Computed values

compound  space group  case  theory  remark  top optical phonon [cm-1]  measured
NaO4I  No. 88  -2.4% axial strain in the [110] direction  LDA  without LO-TO splitting  829  unstrained NaO4I (I41/a): highest zone-centre phonon = 847.3 cm⁻¹ (powder, 293 K, Raman)